α-copper indium selenide was studied in r2SCAN, where its length of lattice vector a equals 5.803 Å, its cell parameter along the c axis equals 11.67 Å, its crystallographic density D_x equals 5.683 g/cm3, its ⟨d_NN⟩ equals 2.472 Å, its min. In–1NN distance equals 2.620 Å and its longest center-to-vertex distance in the In coordination polyhedron equals 2.620 Å. In the lab, CuInSe2 (I-42d) shows a = 5.784, c = 11.614 Å (chalcopyrite, 300 K, slightly In-rich, X-ray powder diffraction) and a density of 5.74 g/cm³ (chalcopyrite). Within r2SCAN, monoclinic KRbPdO2 (C2/m, no. 12) is found to have a length of lattice vector a of 9.353 Å, a b lattice parameter of 6.128 Å, a cell parameter along the c axis of 6.324 Å, a crystallographic density D_x of 5.120 g/cm3, a ⟨d_NN⟩ of 2.363 Å and an angle between the a and c axes of the conventional cell of 109.7 degrees. trigonal Cd2SeTe (P3m1, no. 156) was studied in r2SCAN, where its length of lattice vector a equals 4.490 Å, its cell parameter along the c axis equals 21.98 Å, its crystallographic density D_x equals 5.600 g/cm3 and its ⟨d_NN⟩ equals 2.723 Å. orthorhombic AlB2P2As (Imm2, no. 44) was studied in HSE06, where its length of lattice vector a equals 3.413 Å, its b lattice parameter equals 3.437 Å, its cell parameter along the c axis equals 15.22 Å, its crystallographic density D_x equals 3.450 g/cm3, its ⟨d_NN⟩ equals 2.079 Å and its min. B–1NN distance equals 2.021 Å. Within r2SCAN, cubic TaFeIrAl (F-43m, no. 216) is found to have a length of lattice vector a of 6.098 Å, a crystallographic density D_x of 13.36 g/cm3 and a ⟨d_NN⟩ of 2.640 Å. delafossite copper(I) aluminate (R-3m, no. 166) ((10-10) in-plane biaxial strain of +3%) was studied in r2SCAN, where its length of lattice vector a equals 2.835 Å, its cell parameter along the c axis equals 17.45 Å, its crystallographic density D_x equals 4.918 g/cm3, its ⟨d_NN⟩ equals 1.901 Å, its min. O–1NN distance equals 1.895 Å and its longest center-to-vertex distance in the O coordination polyhedron equals 1.945 Å. As measured, unstrained CuAlO2 (R-3m) has a = 2.856, c = 16.94 Å (295 K, powder X-ray diffraction). As measured, unstrained CuAlO2 (delafossite, R-3m) has a density of 5.06 g/cm³. monoclinic Au2AgNiIn2 (C2, no. 5) was studied in r2SCAN, where its length of lattice vector a equals 8.992 Å, its b lattice parameter equals 5.321 Å, its cell parameter along the c axis equals 5.323 Å, its crystallographic density D_x equals 11.95 g/cm3, its ⟨d_NN⟩ equals 2.644 Å and its angle between the a and c axes of the conventional cell equals 120.5 degrees. Within r2SCAN, tetragonal YSc2InN4 (I-4m2, no. 119) ((001) in-plane biaxial strain of -2.4%) is found to have a length of lattice vector a of 4.550 Å, a cell parameter along the c axis of 9.458 Å, a crystallographic density D_x of 5.931 g/cm3, a ⟨d_NN⟩ of 2.263 Å, a min. Y–1NN distance of 2.278 Å and a longest center-to-vertex distance in the Y coordination polyhedron of 2.444 Å.